wurtzite indium mononitride by DFT-r2SCAN (remark: doubtful: the gap is so narrow that the bands may be crossed or inverted) → theoretical direct band gap 0.062 eV; vs experimental value: band gap = 0.7 eV (300 K, direct)
hcp strontium by DFT-r2SCAN → mean atomic volume 57 A^3/atom; vs experimental value: Sr (Fm-3m): volume = 56.32 Å³/atom (diffraction)
cubic tripotassium antimonide by PBE+D3(BJ) → mean atomic volume 37 A^3/atom; vs experimental value: volume = 38.29 Å³/atom (diffraction)
α-molybdenum diboride, at 8 GPa by DFT-PBEsol → theoretical VBM–CBM gap 0.0 eV; vs experimental value: MoB2 (hexagonal, P6/mmm) at ambient pressure: band gap = 0 eV (metallic, no gap)
zincblende zinc monosulfide, at 10 GPa by HSE06@PBE → theoretical VBM–CBM gap 3.9 eV; vs experimental value: ZnS (sphalerite, F-43m) at ambient pressure: band gap = 3.6 eV (at Γ)
alpha-zirconium (space group P6_3/mmc), at 6 GPa by DFT-r2SCAN → theoretical VBM–CBM gap 0.0 eV; vs experimental value: Zr (hexagonal, P63/mmc) at ambient pressure: band gap = 0 eV (a metal, no gap)
CdHgMgS3 (space group P3m1) by DFT-PBEsol → enthalpy of formation -0.7 eV/atom
LaAlGe (lanthanum aluminum germanide) (space group I4_1md), +2.4% biaxial strain in the (001) plane by revPBE+D3(BJ) → mean atomic volume 23 A^3/atom; vs experimental value: unstrained LaAlGe (I41md): volume = 23.23 Å³/atom (diffraction)
CuPt-ordered InGaAs2 (space group R3m) by DFT-PBEsol (remark: without LO-TO splitting) → highest optical phonon frequency at Γ 245 cm⁻¹
MgSiO3 (magnesium metasilicate) (space group R-3c) by PBEsol+D3(BJ) → enthalpy of formation -2.7 eV/atom; vs experimental value: MgSiO3 (I): formation enthalpy = -1548.9 kJ/mol, or -3.2107 eV/atom (298.15 K, HF solution calorimetry)
Be (beryllium) (space group P6_3/mmc), +2.4% uniaxial strain along [0001], other dimensions held by DFT-r2SCAN → phonon-limited electrical resistivity ρc at 300 K 4.693 μΩ-cm, electronic mean free path at T = 300 K 67.01 nm; vs experimental value: unstrained Be (P63/mmc): resistivity = 3.57 μΩ cm (along c, 298 K)
ordered Mg0.5Cd0.5Se (space group P3m1), on the lattice of MgZnSe2 by GLLB-SC → harmonic average of the effective mass of holes over crystal directions 0.459 m_e
wurtzite zinc monoxide (space group P6_3mc) by WC → mean atomic volume 12 A^3/atom; vs experimental value: volume = 11.90 Å³/atom (293 K, diffraction)
Cu2ScGaO4 (space group R-3m), 1 + 1 superlattice by MACE-MPA-0 (machine-learned potential) → arithmetic mean of the Voigt and Reuss shear moduli 45.50 GPa, isotropic Young's modulus in the Voigt–Reuss–Hill (VRH) scheme 122.3 GPa, elastic stiffness constant C11 185.2 GPa, elastic stiffness constant C12 77.15 GPa, elastic stiffness constant C13 90.42 GPa, elastic stiffness constant C33 341.4 GPa
rock-salt SrTe (space group Fm-3m), at 1 GPa by MS2 → mean atomic volume 37 A^3/atom
EuGe2-type calcium disilicide by MACE-MPA-0 (machine-learned potential) → enthalpy of formation -0.4 eV/atom; vs experimental value: CaSi2 (C12, R-3m): formation enthalpy = -151 kJ/mol (298 K)